First-principles data

| compound | space group | case | method | remark | result | experiment |
|---|---|---|---|---|---|---|
| zinc blende CdTe | F-43m, cubic | +1% uniaxial strain along [001] | PET-OMAD-S (machine-learned potential) | without LO-TO splitting | highest phonon wavenumber at q = 0 (without LO–TO splitting) 144 cm⁻¹ | unstrained CdTe (F-43m): highest zone-centre phonon 141 cm⁻¹ (Raman scattering) |
| cubic HfO2 | Fm-3m | - | DFT-PBE | - | volume per atom 10.9 Å³/atom | volume 11.15 Å³/atom (diffraction) |
| ZnSn3O4 (zinc tin oxide) | P4mm, tetragonal | - | DFT (LDA) | doubtful: it includes the strain energy of another functional's geometry | ΔH_f -1.42 eV per atom | - |
| A15 Cr3Si | - | -2% biaxial strain in the (110) plane | DFT-PBEsol | - | density of electronic states g(E) within roughly 0.2 eV on either side of the Fermi level 0.663 states/eV per atom; energy difference ΔE with respect to the unstrained lattice 15.96 meV atom⁻¹; average in-plane normal stress (+ tensile, − compressive) -11.64 GPa | - |